Calculations on NbMoO5 [Amm2] (-0.75% biaxial strain in the (001) plane) with DFT-PBEsol (remark: doubtful) yield a max. atomic spin moment ms of 0.221 Bohr magnetons. Calculations on MgNiFe4O8 [F-43m] with DFT-PBEsol yield a max. atomic spin moment ms of 1.133 Bohr magnetons. With TPSS, we obtain for YErV2O8 [I-4] a max. atomic spin moment ms of 2.826 Bohr magnetons. Calculations on an ultrathin sheet of MnBi2S4 with AM05 yield a max. atomic spin moment ms of 4.462 Bohr magnetons. With DFT-HSE06, we obtain for CsCuVN2 [P-4m2] (remark: doubtful) a max. atomic spin moment ms of 1.063 Bohr magnetons. Calculations on MnZnCo4O8 [F-43m] with PBE+U yield a max. atomic spin moment ms of 4.500 Bohr magnetons. Calculations on Na3V2FeO6 [C2/m] with DFT-r2SCAN yield a max. atomic spin moment ms of 4.060 Bohr magnetons. Calculations on a sheet of NiBr2 with DFT-PBE yield a max. atomic spin moment ms of 1.415 Bohr magnetons. With DFT-PBE, we obtain for ScFe4Ni5Al2 [P4/mmm] a max. atomic spin moment ms of 2.430 Bohr magnetons. Calculations on CaRhCrO4 [P2_12_12_1] with DFT-r2SCAN yield a max. atomic spin moment ms of 2.030 Bohr magnetons. Calculations on NaVO2 [C2/m] with PBE+U yield a max. atomic spin moment ms of 1.849 Bohr magnetons. In the lab, NaVO2 (C2/m) shows an ordered moment of 0.98 μB (powder, for V). With PBE0, we obtain for KNaMnF4 [I4mm] a max. atomic spin moment ms of 4.171 Bohr magnetons. With DFT-PBE, we obtain for Fe2Co21B6 [Fm-3m] a max. atomic spin moment ms of 2.850 Bohr magnetons. With DFT-PBEsol, we obtain for CdMnS2 [R-3m] (in the unit cell of CdMnSe2) a max. atomic spin moment ms of 4.420 Bohr magnetons. With RPBE, we obtain for an ultrathin sheet of CrSiTe3 a max. atomic spin moment ms of 2.894 Bohr magnetons. Calculations on Li5CoF8 [R-3m] with PBE+U yield a max. atomic spin moment ms of 3.260 Bohr magnetons.